crystal, symmetry, system, theory, remark, computed band-gap energy [eV], lab value
GeSiO4, "I4_1md, tetragonal", -, r²SCAN0, -, 6.56, -
Fe2PtNi9, "P4/mmm, tetragonal", -, PBEsol+SOC, -, 0.00, -
Rb2InBiBr6, Fm-3m, on the lattice of Rb2InBiI6, evGW0@r²SCAN, -, 3.45, -
HgGaCl4, "P-1, triclinic", P = 1 GPa, GW (G0W0@r²SCAN), -, 4.99, -
Zn2SSe, Cm, +0.5% uniaxial strain along [100], HSE06@PBE, -, 2.69, -
InBiS2, R-3m, +2.4% biaxial strain in the (0001) plane, HSE06 hybrid DFT, -, 0.00, -
SiSe2, "Ibam, orthorhombic", uniaxial [100] strain of -1.5%, SCAN0, -, 3.79, unstrained SiSe2 (phase not stated): band gap = 2.4 eV
Y5ScGa2O2, Amm2, -, GAM, -, 0.00, -
Pd6SbTe2, "I4mm, tetragonal", "+1% biaxial strain in (001), no Poisson relaxation", MS-PBEl, -, 0.00, -
TiSe2, "R-3m, rhombohedral", "(0001) biaxial strain, ε = +2.4%", HSE12s, doubtful, 0.35, "unstrained TiSe2 (1T, normal state (1x1x1), P-3m1): band gap = 0.07 eV (300 K, earlier equilibrium experiments)"
VGaF3, "Pm-3m, cubic", "(001) biaxial strain, ε = -2%", r²SCAN+rVV10, doubtful: the gap is so narrow that the bands may be crossed or inverted, 0.14, -
Sr2MgGa2As4, "C2/m, monoclinic", shear strain of +4.5% between the [100] and [010] directions, DFT (PBEsol), -, 0.00, -